Calculated properties

At the DFT-PBEsol level, Co3 Fe1 Ni3 Pt1 (#99) shows a DOS within ~0.2 eV of EF of 1.131 states/eV per atom, a spin polarization ratio near the Fermi energy of -67.12 % and a largest local spin magnetic moment μ_spin of 2.779 Bohr magnetons.
At the DFT (LDA) level, Ba1 O2 Sn1 (#99) (remark: doubtful) shows a directionally averaged hole effective mass (harmonic mean) of 0.897 m_e.
According to DFT-PBE, stishovite (SiO2) (P42/mnm) (+3.6% shear strain between [001] and [100]) has an average nearest-neighbor distance ⟨dNN⟩ of 1.757 Å, a minimum first-shell coordination distance d_min of Si of 1.757 Å and a longest Si–X distance (X = first-shell neighbor) of 1.837 Å.
According to DFT-PBEsol, chalcopyrite copper gallium diselenide (6 GPa) has a lattice constant a of 5.445 Å, a unit cell dimension c of 10.82 Å, a calculated density of 6.032 g/cm³, an average nearest-neighbor distance ⟨dNN⟩ of 2.339 Å, a minimum first-shell coordination distance d_min of Ga of 2.380 Å and a longest Ga–X distance (X = first-shell neighbor) of 2.380 Å. As measured, CuGaSe2 (I-42d) at ambient pressure has a = 5.618 Å. As measured, CuGaSe2 (chalcopyrite, I-42d) at ambient pressure has a density of 5.57 g/cm³ (X-ray density, X-ray diffraction).
At the GFN1-xTB (tight binding) level, As3 B5 N2 (#44) shows an atomic volume of 10.0 Å³/atom.
According to DFT-PBE, Bi1 O3 Ru1 (#161) has an atomic volume of 12.4 Å³/atom.
At the SevenNet-l3i5 (machine-learned potential) level, CuAu-ordered Ga0.5Al0.5N (biaxially strained by -1% in the (110) plane) shows an E_strain of 1.689 meV per atom and a mean biaxial stress (tension positive) of -2.453 GPa.
According to PET-OMat-S (machine-learned potential), N2 Pt1 Ti1 (#166) has an atomic volume of 10.6 Å³/atom.
According to DFT-r2SCAN, Ni1 Pd1 Pt1 Si6 (#44) has a calculated density of 6.504 g/cm³, an average nearest-neighbor distance ⟨dNN⟩ of 2.376 Å, a lattice constant a of 3.953 Å, a lattice parameter b of 5.719 Å, a unit cell dimension c of 11.94 Å and an average nearest-neighbor distance at the 8-coordinate Pt site of 2.500 Å.
According to PET-OMat-S (machine-learned potential), ordered Al0.5In0.5N (#166) (remark: without LO-TO splitting) has a top zone-centre optical mode of 584 1/cm.
According to PET-OMat-S+D3(BJ) (machine-learned potential), Ga1 In2 Sb3 (#9) (biaxially strained by -0.5% in the (010) plane) has an atomic volume of 32.6 Å³/atom.
According to DFT-PBE, Co1 Mo2 Ni1 P2 (#189) (4.5 GPa) has an atomic volume of 12.1 Å³/atom.